First-principles data

strontium magnesium fluoride (SrMgF4) (Cmc21, orthorhombic) / PBE / atomic volume 14.0 Å³ per atom [experiment: SrMgF4 (P21): volume = 13.31 Å³/atom (298 K, diffraction)]
PdAu (R-3m), Ga substituting for Au, 1 in 16 / LAK / density of states within about 0.4 eV of the Fermi energy 0.545 states/eV per atom